crystal, symmetry, case, method, remark, highest Γ-point phonon frequency [cm-1], measured
BeAg2SnTe4, "I-42m, no. 121", [100]–[001] shear strain: +2.25%, PBEsol, without LO-TO splitting, 462, -
Al4CO4, "Cmc21, no. 36", -, CHGNet 0.3.0 (machine-learned potential), without LO-TO splitting, 786, -
TaWCr2, "Fm-3m, no. 225", -, PBEsol, without LO-TO splitting, 287, -
β-V2O5, "P21/m, no. 11", "(001) biaxial strain, ε = +2.4%", r2SCAN+D3(BJ), without LO-TO splitting, 1095, "unstrained V2O5 (P21/m): highest zone-centre phonon = 1017 cm⁻¹ (powder, Raman spectroscopy)"
RbAgTl2BrCl3, "Pm, no. 6", using the RbKTl2BrCl3 cell parameters, PBEsol, without LO-TO splitting, 224, -
Sb2S5, Fdd2, -, PBEsol, without LO-TO splitting, 473, -
VGeP, "P4/nmm, no. 129", using the TaGeP cell parameters, HISS, without LO-TO splitting, 367, -
Fr2TlScCl6, "Fm-3m, no. 225", -, PBEsol+SOC, without LO-TO splitting, 289, -
Al6As5Sb, "P3m1, no. 156", -, r²SCAN, without LO-TO splitting, 391, -
Ni2Au, "I4/mmm, no. 139", -, PBEsol, without LO-TO splitting, 247, -
CsNa2RhCl6, R-3, at 6 GPa, SevenNet-0 (machine-learned potential), without LO-TO splitting, 309, -
Ca4PtPd, "C2/m, no. 12", -, PBEsol, without LO-TO splitting, 198, -
WO3, P21/c, +1.2% shear strain between [001] and [010], PBEsol, without LO-TO splitting, 1059, -
Cs2Rb2BeAsP, "R3m, no. 160", "(0001) biaxial strain, ε = +0.75%", r²SCAN, without LO-TO splitting, 827, -
Hg3Cd3S5Se, "P3m1, no. 156", -, PET-OMAD-S (machine-learned potential), without LO-TO splitting, 288, -
zincblende CdTe, -, -, PET-OMat-S (machine-learned potential), without LO-TO splitting, 129, highest zone-centre phonon = 141 cm⁻¹ (Raman scattering)